GGA-PBEsol gives Au2ZnSiS2Se2 (C2) (remark: without LO-TO splitting) a highest Γ-point phonon frequency of 453 cm-1.

r2SCAN meta-GGA gives InGa3PAs3 (Pmm2) (remark: without LO-TO splitting) a highest Γ-point phonon frequency of 346 cm-1.

GGA-PBEsol gives BrCd<sub>2</sub>ClF<sub>4</sub>Rb<sub>2</sub> (I4mm) (at 1 GPa) (remark: without LO-TO splitting) a highest Γ-point phonon frequency of 424 cm-1.

PET-MAD-S 1.6+D3(BJ) (machine-learned potential) predicts that wurtzite indium arsenide (+1.6% uniaxial strain along [0001]) (remark: without LO-TO splitting) has a highest Γ-point phonon frequency of 212 cm-1. When InAs (P63mc) is measured, the highest zone-centre phonon is 217.2 cm⁻¹ (nanostructure, 78 K, Raman scattering).

GGA-PBEsol predicts that CuGaSe<sub>3</sub>Zn (Cm) (remark: without LO-TO splitting) has a highest Γ-point phonon frequency of 259 cm-1.

DFT-LDA gives Ca<sub>2</sub>CdO<sub>3</sub> (Immm) (remark: without LO-TO splitting) a highest Γ-point phonon frequency of 746 cm-1.

DFT-LDA gives CaCu<sub>2</sub>Pb<sub>2</sub>Sc (P-3m1) (remark: without LO-TO splitting) a highest Γ-point phonon frequency of 218 cm-1.

N12 gives L21 GaNi<sub>2</sub>Ta (remark: without LO-TO splitting) a highest Γ-point phonon frequency of 190 cm-1.

GGA-PBEsol gives open-framework silicon (Si24) (remark: without LO-TO splitting) a highest Γ-point phonon frequency of 529 cm-1. Experiment gives Si (diamond cubic, Fd-3m) a highest zone-centre phonon of 520 cm⁻¹ (single crystal, micro-Raman).

HSE06 hybrid DFT gives Co<sub>2</sub>RuW (P4/mmm) (remark: without LO-TO splitting) a highest Γ-point phonon frequency of 301 cm-1.

PET-MAD-S 1.6 (machine-learned potential) predicts that Cu<sub>3</sub>Mg<sub>4</sub>Rh (P4/mmm) (remark: without LO-TO splitting) has a highest Γ-point phonon frequency of 316 cm-1.

rVV10 gives CdSe<sub>2</sub>Sn (P4/mmm) (on the lattice of CdPbSe2) (remark: without LO-TO splitting) a highest Γ-point phonon frequency of 103 cm-1.